When H substituting for N (H_N) (site 2 of 3) in Hf4N3 (hafnium nitride) in R3m, No. 160 (16.7% H doping) is calculated with PBEsol, the lattice constant a is 3.168 Å, the lattice constant c is 31.21 Å, the mean distance from the doped site to its 6 nearest neighbours is 2.251 Å and the change in volume per atom is -0.015 %.
When Mo substituting for W in Ba2ZnWO6 in Fm-3m (1 in 4) is calculated with r2SCAN, the lattice constant a is 8.132 Å, the mean distance from the doped site to its 6 nearest neighbours is 1.929 Å and the change in volume per atom is -0.177 %.
When Sb substituting for Te (Sb_Te) in Pb4S2SeTe in P4mm, No. 99 (1/4 substitution) is calculated with r2SCAN, the lattice constant a is 4.354 Å, the lattice constant c is 12.53 Å, the mean distance from the doped site to its 6 nearest neighbours is 3.120 Å and the change in volume per atom is -0.673 %.
We ran r2SCAN on Cd substituting for Ga (Cd_Ga) (site 2 of 3) in Ga2AlSb3 (gallium aluminum antimonide) in Pmm2, No. 25 (1/8 substitution) and found that its lattice constant a is 4.374 Å, its lattice constant b is 13.02 Å, its lattice constant c is 6.201 Å, its mean distance from the doped site to its 4 nearest neighbours is 2.764 Å and its change in volume per atom is 1.346 %.
We ran r2SCAN on Cd4SnSe5 (cadmium tin selenide) in I4/mmm, No. 139 and found that its lattice constant a is 4.072 Å, its lattice constant c is 28.66 Å, its density is 6.731 g/cm³, its mean distance to the nearest neighbour is 2.828 Å and its shortest distance between two atoms is 2.808 Å.
When Ge substituting for vanadium (Ge_V) in scheelite-type yttrium orthovanadate (1/4 substitution) is calculated with r2SCAN, the lattice constant a is 5.035 Å, the lattice constant c is 11.19 Å, the mean distance from the doped site to its 4 nearest neighbours is 1.766 Å and the change in volume per atom is 0.164 %.
When rock-salt MgSe in Fm-3m is calculated with r2SCAN, the lattice constant a is 5.473 Å. Experiment gives it a = 5.45 Å (rock-salt, 298 K).
We ran r2SCAN on MgNi2SbO6 in R3, No. 146 and found that its lattice constant a is 5.064 Å and its lattice constant c is 13.78 Å.
When Sc2GaAl2N5 (scandium gallium aluminum nitride) in R-3m, No. 166 is calculated with r2SCAN, the lattice constant a is 3.031 Å and the lattice constant c is 36.72 Å.
When Mn substituting for Cu (Mn_Cu) in Cu-Sn compound Cu3Sn in P63/mmc, No. 194 (5.56% Mn doping) is calculated with r2SCAN, the lattice constant a is 5.540 Å, the lattice constant c is 4.278 Å, the mean distance from the doped site to its 12 nearest neighbours is 2.726 Å and the change in volume per atom is 1.197 %.
We ran r2SCAN on Si2CGe in Pmc21, No. 26 and found that its lattice constant a is 3.451 Å, its lattice constant b is 6.095 Å and its lattice constant c is 11.42 Å.
When Li substituting for Co (Li_Co) in Ta-Co compound Ta2Co in I4/mcm, No. 140 (1/8 substitution) is calculated with r2SCAN, the lattice constant a is 6.095 Å, the lattice constant c is 4.959 Å, the mean distance from the doped site to its 10 nearest neighbours is 2.608 Å and the change in volume per atom is 0.345 %.
When Ni substituting for Pt (Ni_Pt) in Ba-Pt-Zn compound Ba2PtZn2 in C2/m, No. 12 (1/6 substitution) is calculated with r2SCAN, the lattice constant a is 12.13 Å, the lattice constant b is 4.356 Å, the lattice constant c is 12.26 Å, the mean distance from the doped site to its 3 nearest neighbours is 2.455 Å and the change in volume per atom is -0.405 %.
We ran HSE06 on P substituting for N (P_N) (6-fold site) in YZn3N3 (yttrium zinc nitride) in P63/mmc, No. 194 (1/18 substitution) and found that its lattice constant a is 3.432 Å, its lattice constant c is 17.40 Å, its mean distance from the doped site to its 6 nearest neighbours is 2.514 Å and its change in volume per atom is 2.648 %.
We ran r2SCAN on Sn substituting for Sb (Sn_Sb) (site 3 of 3) in Ga4AlAs2Sb3 in Cm, No. 8 (1/9 substitution) and found that its lattice constant a is 13.96 Å, its lattice constant b is 4.187 Å, its mean distance from the doped site to its 4 nearest neighbours is 2.610 Å and its change in volume per atom is 0.077 %.
When P substituting for S (P_S) in Ti3AgS6 (titanium silver sulfide) in P-31c, No. 163 (1/24 substitution) is calculated with r2SCAN, the lattice constant a is 5.962 Å, the lattice constant c is 12.75 Å, the mean distance from the doped site to its 4 nearest neighbours is 2.438 Å and the change in volume per atom is 0.123 %.
We ran r2SCAN+D3(BJ) on Ga substituting for Ti (Ga_Ti) in ZrTiSe3Te in P3m1, No. 156 (1/4 substitution) and found that its lattice constant a is 3.738 Å, its lattice constant c is 12.63 Å, its mean distance from the doped site to its 6 nearest neighbours is 2.721 Å and its change in volume per atom is 1.481 %.
When FrLiPo in P4/nmm, No. 129 is calculated with HSE06, the lattice constant a is 5.212 Å, the lattice constant c is 8.654 Å, the density is 6.200 g/cm³, the mean distance to the nearest neighbour is 3.299 Å and the shortest distance between two atoms is 2.995 Å.
When Pd3In2As (palladium indium arsenide) in Cmc21, No. 36 is calculated with PBEsol, the lattice constant a is 11.57 Å, the lattice constant b is 6.824 Å, the lattice constant c is 5.602 Å, the density is 9.369 g/cm³, the mean distance to the nearest neighbour is 2.568 Å and the shortest distance between two atoms is 2.456 Å.
We ran r2SCAN on Ge substituting for P (Ge_P) (site 3 of 5) in GaAl5P5As in Pm, No. 6 (1/10 substitution) and found that its lattice constant a is 6.694 Å, its lattice constant b is 3.921 Å, its lattice constant c is 9.667 Å, its mean distance from the doped site to its 4 nearest neighbours is 2.452 Å and its change in volume per atom is 1.281 %.
We ran r2SCAN on Bi substituting for Sb (Bi_Sb) (site 3 of 4) in HgGa4Sb4Te in R3m, No. 160 (1/16 substitution) and found that its lattice constant a is 4.388 Å, its lattice constant c is 54.31 Å, its mean distance from the doped site to its 4 nearest neighbours is 2.726 Å and its change in volume per atom is 0.550 %.
We ran r2SCAN on Cd substituting for Sb in HfPdSb in Pnma (1 in 8) and found that its lattice constant a is 6.622 Å, its lattice constant b is 4.435 Å, its lattice constant c is 7.902 Å, its mean distance from the doped site to its 9 nearest neighbours is 2.856 Å and its change in volume per atom is 0.023 %.
We ran r2SCAN on CoNi2Se4 in C2/m and found that its lattice constant a is 11.89 Å, its lattice constant b is 3.574 Å, its lattice constant c is 6.119 Å, its density is 7.166 g/cm³, its mean distance to the nearest neighbour is 2.388 Å and its β of the conventional cell is 118.7 °.
We ran r2SCAN on Ga substituting for In (Ga_In) in Mg-Ti-Rh-In compound Mg2TiRh4In in P4/mmm, No. 123 (1/4 substitution) and found that its lattice constant a is 4.355 Å, its lattice constant c is 6.245 Å, its mean distance from the doped site to its 14 nearest neighbours is 2.841 Å and its change in volume per atom is -1.405 %.
When Nb substituting for Ta (site 1 of 2) in Ta2WMoC4 in P3m1 (1 in 8) is calculated with r2SCAN, the lattice constant a is 2.973 Å, the lattice constant c is 11.40 Å, the mean distance from the doped site to its 6 nearest neighbours is 2.269 Å and the change in volume per atom is 0.029 %.
We ran HSE06 on Co substituting for Sc (Co_Sc) in orthorhombic perovskite yttrium scandate (1/8 substitution) and found that its lattice constant a is 5.663 Å, its lattice constant b is 7.833 Å, its lattice constant c is 5.377 Å, its mean distance from the doped site to its 6 nearest neighbours is 1.969 Å and its change in volume per atom is -2.235 %.
When W substituting for Sn (W_Sn) in Ca2SnO4 (calcium orthostannate) in Pbam, No. 55 (1/4 substitution) is calculated with r2SCAN, the lattice constant a is 5.707 Å and the change in volume per atom is -0.437 %.
We ran PBEsol on a 2D slab of Ge6SnSe8 and found that its lattice constant a is 9.072 Å, its lattice constant b is 9.090 Å and its height between the outermost atoms is 3.004 Å.
We ran r2SCAN on Pb substituting for K (Pb_K) in cubic perovskite KTO (1/8 substitution) and found that its lattice constant a is 4.003 Å, its mean distance from the doped site to its 12 nearest neighbours is 2.802 Å and its change in volume per atom is 0.527 %.
We ran r2SCAN on the Sc-V-Ga compound ScV2Ga4 in I4/mmm, No. 139 and found that its lattice constant a is 6.449 Å and its lattice constant c is 5.150 Å. As measured, it has a = 6.432, c = 5.216 Å (experimental value quoted from Grin et al.).
We ran r2SCAN on Cr substituting for vanadium (Cr_V) (site 1 of 4) in Zr-Ti-V compound ZrTi3V8 in P3m1, No. 156 (1/24 substitution) and found that its lattice constant a is 5.131 Å, its lattice constant c is 7.940 Å, its mean distance from the doped site to its 6 nearest neighbours is 2.418 Å and its change in volume per atom is -0.325 %.
We ran r2SCAN on the Ca-Zn-Ga compound Ca2ZnGa6 in C2/m, No. 12 and found that its lattice constant a is 10.25 Å, its lattice constant b is 5.902 Å, its lattice constant c is 6.098 Å, its density is 5.296 g/cm³, its mean distance to the nearest neighbour is 2.725 Å and its β of the conventional cell is 106.6 °.